[PBE] Ga5ScN6 (gallium scandium nitride) in #146, with the lattice vectors of Ga5AlN6: calculated smallest direct gap = 2.677 eV
[PBEsol] NaCl-type SnAs: volume = 23.3 Å³/atom
[r²SCAN] Ni4SnSi3 in R3: calculated band gap = 0.00 eV
[CHGNet 0.3.0 (machine-learned potential)] CsCl-type YZn (remark: without LO-TO splitting): maximum zone-center phonon frequency (no LO-TO splitting) = 100 1/cm
[MACE-MPA-0 (machine-learned potential)] MgGeN2 in #156: G_H = 67.71 GPa, modulus of elasticity (Hill average) = 172.9 GPa, single-crystal elastic constant C11 = 227.2 GPa, single-crystal elastic constant C12 = 83.29 GPa, single-crystal elastic constant C13 = 68.95 GPa, single-crystal elastic constant C33 = 266.5 GPa
[PBE] MgGa2P2 in P63/mmc: volume = 19.7 Å³/atom
[PBEsol] La3Ni2B2N3 in I4/mmm, +1.2% biaxial strain in the (001) plane: volume = 13.9 Å³/atom [lab value: unstrained La3Ni2B2N3 (I4/mmm): volume = 14.38 Å³/atom (diffraction)]
[PBEsol] HfTiNb2N4 (hafnium titanium niobium nitride) in #25, (001) biaxial strain, ε = +0.75%: cell parameter a = 3.104 Å, cell length b = 4.405 Å, lattice constant c = 6.169 Å, theoretical density = 9.216 g/cm^3, average nearest-neighbour interatomic distance = 2.166 Å, shortest Nb–neighbor distance in the first coordination shell = 2.188 Å
[PBEsol] GaS (gallium sulfide), ultrathin sheet, under an in-plane biaxial strain of -1.5%: lowest optical-branch frequency at the BZ center (negative for an imaginary mode) = 76.91 1/cm
[PBEsol] B2 IrAl in Pm-3m: mean Fermi speed = 4.584 10⁵ m/s, G_H = 100.3 GPa, modulus of elasticity (Hill average) = 265.5 GPa, single-crystal elastic constant C11 = 331.5 GPa, single-crystal elastic constant C12 = 208.6 GPa, single-crystal elastic constant C44 = 139.4 GPa
[PET-MAD-S 1.6 (machine-learned potential)] MoP (molybdenum phosphide) in #194: formation energy from the elements = -0.69 eV/atom
[revPBE+D3(BJ)] CuPt-type In0.5Ga0.5P: average electron effective mass = 0.10 m_0 [lab value: In0.5Ga0.5P (partially ordered, R3m): electron mass = 0.08 m_e (film, from linear shift of interface free-electron to acceptor line in GaAs/In0.5Ga0.5P heterostructure, magneto-photoluminescence)]
[PET-OMat-S (machine-learned potential)] Fe2CoNiB2 (iron cobalt nickel boride) in #42, (001) biaxial strain, ε = +2.25%: E_strain = 10.69 meV per atom, average of the two in-plane principal stresses (tension taken as positive) = 8.204 GPa
[GW (G0W0@PBE)] GeSiCSn in Pmn21, -1% uniaxial strain along [001]: calculated smallest direct gap = 0.606 eV
[GFN1-xTB (tight binding)] ZrS2 (zirconium sulfide), ultrathin sheet (remark: without LO-TO splitting): maximum zone-center phonon frequency (no LO-TO splitting) = 283 1/cm
[PET-OMAD-S (machine-learned potential)] Ca4Li2PbBi intermetallic in #166: bulk modulus = 28 GPa
[HSE06] ScGaGeSiO7 in P1: calculated band gap = 5.82 eV
[HSE06@PBE] HfSnO4 (hafnium tin oxide) in #216: calculated smallest direct gap = 5.450 eV
[mBJ] sphalerite ZnSe, (001) biaxial strain, ε = -4.5%: calculated smallest direct gap = 2.623 eV [lab value: unstrained ZnSe (zincblende, F-43m): band gap = 2.82 eV (0 K)]
[r²SCAN] ordered Ta0.25Nb0.75C in #47: cell parameter a = 3.167 Å, cell length b = 4.478 Å, lattice constant c = 6.334 Å, theoretical density = 9.386 g/cm^3, average nearest-neighbour interatomic distance = 2.228 Å, shortest Nb–neighbor distance in the first coordination shell = 2.225 Å
[PBEsol] ZrN (zirconium nitride) in #225, P = 10 GPa: cell parameter a = 4.502 Å, theoretical density = 7.661 g/cm^3, average nearest-neighbour interatomic distance = 2.251 Å [lab value: ZrN (cubic, Fm-3m) at ambient pressure: density = 7.32 g/cm³ (293 K); ZrN (rock salt, Fm-3m) at ambient pressure: a = 4.61 Å]
[PET-OMAD-S (machine-learned potential)] CdPt2 intermetallic in #227 (remark: without LO-TO splitting): maximum zone-center phonon frequency (no LO-TO splitting) = 264 1/cm
[AM05] ordered MgS0.5Se0.5 in #115: volume = 25.0 Å³/atom
[PBEsol] SiGe in P3m1: G_H = 55.50 GPa, modulus of elasticity (Hill average) = 135.8 GPa, single-crystal elastic constant C11 = 163.4 GPa, single-crystal elastic constant C12 = 48.28 GPa, single-crystal elastic constant C13 = 33.34 GPa